{"compound": "potassium cadmium antimonide KCdSb", "space_group": "P4/nmm, No. 129", "system": "(001) in-plane biaxial strain of +3%", "method": "PBEsol", "mean atomic volume [A^3/atom]": 32.3}
{"compound": "intermetallic NbAg", "space_group": "Pmma, No. 51", "method": "r2SCAN", "mean atomic volume [A^3/atom]": 17.4}
{"compound": "cesium hafnium sulfide Cs2HfS3", "space_group": "P21/m, No. 11", "system": "-2.25% uniaxial strain parallel to [001]", "method": "PBEsol", "mean atomic volume [A^3/atom]": 28.2}
{"compound": "intermetallic AuCu", "space_group": "Pm-3m, No. 221", "method": "PBE", "mean atomic volume [A^3/atom]": 15.0, "measured": "AuCu (P4/mmm): volume 14.39 Å³/atom (diffraction)"}
{"compound": "intermetallic AgCuAl2", "space_group": "P4mm, No. 99", "system": "-3% uniaxial strain parallel to [100]", "method": "PET-OMat-S (machine-learned potential)", "mean atomic volume [A^3/atom]": 15.2}
{"compound": "magnesium lead platinum oxide MgPbPt6O8", "space_group": "Pm-3, No. 200", "method": "LDA", "mean atomic volume [A^3/atom]": 11.7}
{"compound": "ZrNbN2", "space_group": "P4/mmm", "system": "-3% biaxial strain in the (001) plane", "method": "revPBE", "mean atomic volume [A^3/atom]": 11.0}
{"compound": "CaMg4Y", "space_group": "P-6m2", "method": "PBEsol", "mean atomic volume [A^3/atom]": 26.3}
{"compound": "Hf4Ta3", "space_group": "Imm2", "method": "AM05", "mean atomic volume [A^3/atom]": 19.8}
{"compound": "scandium gallium aluminum phosphide ScGaAl2P4", "space_group": "P4/mmm, No. 123", "system": "(001) in-plane biaxial strain of +1%", "method": "GFN1-xTB (tight binding)", "mean atomic volume [A^3/atom]": 17.3}
{"compound": "scandium tantalum vanadium oxide Sc2TaVO8", "space_group": "I-4, No. 82", "method": "r2SCAN+rVV10", "mean atomic volume [A^3/atom]": 10.6}
{"compound": "Ga5NSb4", "space_group": "P4/mmm, No. 123", "method": "PET-OMAD-S (machine-learned potential)", "mean atomic volume [A^3/atom]": 21.6}